Calculated properties

GGA-PBE gives zinc-blende ZnS (F-43m, no. 216) an orientationally averaged electronic relative permittivity ε<sub>r</sub>,∞ of 5.937. As measured, it has an electronic permittivity of 5.13.
DFT-LDA gives In<sub>5</sub>Bi<sub>3</sub> (I4/mcm, no. 140) a density of states within about 0.4 eV of the Fermi energy of 0.485 states/eV per atom.
GGA-PBE gives Hf2GeSiO8 (Pmmm) an enthalpy of formation of -2.70 eV per atom.
GGA-PBEsol predicts that Mn<sub>3</sub>NiN (P4/mmm, no. 123) has an a of 3.696 angstrom, a cell length c of 3.729 angstrom, a ρ<sub>calc</sub> of 7.743 g/cc and a mean NN distance of 2.004 angstrom.
optB88-vdW predicts that WMoP2I2 (#26) ((010)-plane biaxial strain: -4.5%) has a calculated bandgap energy of 0.00 eV.
PET-OMat-S (machine-learned potential) gives MgZnSSe (P3m1, no. 156) (+2% biaxial strain in the (0001) plane) a strain energy of 5.483 meV/atom and a mean in-plane stress σ<sub>∥</sub> (positive = tensile) of 1.815 GPa.
GGA-PBE predicts that 6H-SiC (remark: doubtful: it includes the strain energy of another functional's geometry) has an enthalpy of formation of -0.27 eV per atom. Experiment gives it a formation enthalpy of -65.2 kJ/mol, or -0.338 eV/atom (6H, 298 K).
GGA-PBE predicts that beta′-AuZn has a density of states within about 0.2 eV of the Fermi energy of 0.241 states/eV per atom and an average band velocity magnitude at E<sub>F</sub> of 15.22 10⁵ m/s.
GGA-PBEsol gives Au<sub>2</sub>PdIn<sub>3</sub>Sn<sub>6</sub> (Cm, no. 8) (+1.5% biaxial strain in the (100) plane, other dimensions held) a density of states within about 0.4 eV of the Fermi energy of 0.438 states/eV per atom, a strain energy of 4.385 meV/atom and a mean in-plane stress σ<sub>∥</sub> (positive = tensile) of 1.820 GPa.
r2SCAN meta-GGA predicts that HfZrGe<sub>2</sub>O<sub>8</sub> (Amm2, no. 38) has an enthalpy of formation of -2.57 eV per atom.
MACE-MPA-0 (machine-learned potential) predicts that Li<sub>2</sub>PbNAs (P4/mmm, no. 123) (-1% biaxial strain in the (001) plane) has a strain energy of 1.640 meV/atom and a mean in-plane stress σ<sub>∥</sub> (positive = tensile) of -1.649 GPa.
rev-vdW-DF2 predicts that SrBrI (P3m1, no. 156) has a ρ<sub>calc</sub> of 4.007 g/cc, a mean NN distance of 3.137 angstrom, an a of 4.646 angstrom, a cell length c of 6.526 angstrom and an average nearest-neighbor distance at the 6-coordinate Sr site of 3.173 angstrom.
SevenNet-l3i5+D3(BJ) (machine-learned potential) gives wurtzite InN (P63mc) a cell volume per atom of 15.8 Å³/atom. In the lab, it shows a volume of 15.39 Å³/atom (diffraction).
PET-OMAD-S (machine-learned potential) gives In (Pmmn, no. 59) (at 1 GPa) an enthalpy with the Pm-3m phase taken as zero of -130.7 meV/atom.
r2SCAN meta-GGA gives NaCu<sub>7</sub>O<sub>4</sub> (C2/m, no. 12) a conduction-band effective mass of 1.37 m₀.
PBE+rVV10L gives NbP (P-6m2, no. 187) an enthalpy of formation of -1.05 eV per atom.
GGA-PBEsol gives V<sub>2</sub>MnCoAs<sub>2</sub> (R3m, no. 160) a calculated smallest valence-to-conduction band gap at the same k-point of 0.153 eV.
GGA-PBEsol gives LaYAl2O6 (Imm2) (-3% uniaxial strain along [001]) a cell volume per atom of 10.3 Å³/atom.
GGA-PBEsol gives ZrNbSi<sub>2</sub> (Pmmm, no. 47) a ρ<sub>calc</sub> of 6.066 g/cc, a mean NN distance of 2.657 angstrom, an a of 3.705 angstrom, a lattice parameter b of 3.808 angstrom, a cell length c of 4.662 angstrom and an average nearest-neighbor distance at the 12-coordinate Zr site of 2.881 angstrom.
DFT-LDA predicts that YPb<sub>2</sub>Ge<sub>2</sub> (P-3m1, no. 164) has a density of states within about 0.2 eV of the Fermi energy of 0.308 states/eV per atom.
optB88-vdW gives Sr2ZrRuO6 (I4/m) (+0.8% uniaxial strain along [001]) a calculated bandgap energy of 0.00 eV.
Stillinger-Weber (force field) predicts that ZnHgSSe (R3m, no. 160) has a compression modulus of 71 GPa.
r2SCAN meta-GGA gives ZrSi (Cmcm, no. 63) (remark: doubtful: it includes the strain energy of another functional's geometry) an enthalpy of formation of -0.55 eV per atom. Measurements on ZrSi (orthorhombic) find a formation enthalpy of -35.4 kcal/mol.
PBE0@PBE predicts that Ca<sub>2</sub>Cd<sub>2</sub>SbAsI<sub>2</sub> (Fmm2, no. 42) (+1.2% shear strain between [001] and [100]) has a calculated smallest valence-to-conduction band gap at the same k-point of 2.645 eV.
GGA-PBE predicts that zinc-blende CdO has a cell volume per atom of 17.1 Å³/atom. Experimentally, CdO (Fm-3m) has a volume of 12.95 Å³/atom (diffraction).
rVV10 predicts that WCr<sub>3</sub>O<sub>12</sub> (Pm, no. 6) (+3% biaxial strain in the (001) plane) has a cell volume per atom of 12.4 Å³/atom.
GW (G₀W₀@PBE) gives GaAlAs<sub>2</sub> (P-4m2, no. 115) (-4.5% biaxial strain in the (001) plane) a calculated bandgap energy of 1.42 eV.
PBEsol+SOC gives ZrTaSi<sub>2</sub> (Pmmm, no. 47) a density of states within about 0.2 eV of the Fermi energy of 0.536 states/eV per atom.
GGA-PBEsol predicts that Ti2NF2Cl (Pmmm) has a cell volume per atom of 13.2 Å³/atom.
HSE06 hybrid DFT predicts that Sc3Ga2N5 (Immm) (on the lattice of Sc3In2N5) has a calculated smallest valence-to-conduction band gap at the same k-point of 2.164 eV.
GGA-PBE gives GeZnO<sub>2</sub> (P4/nmm, no. 129) (on the lattice of SnZnO2) a calculated bandgap energy of 0.00 eV.
GGA-PBE gives PdRuFe<sub>4</sub> (Cmme, no. 67) (+2.4% biaxial strain in the (001) plane, other dimensions held) (remark: doubtful) a strain energy of 18.08 meV/atom.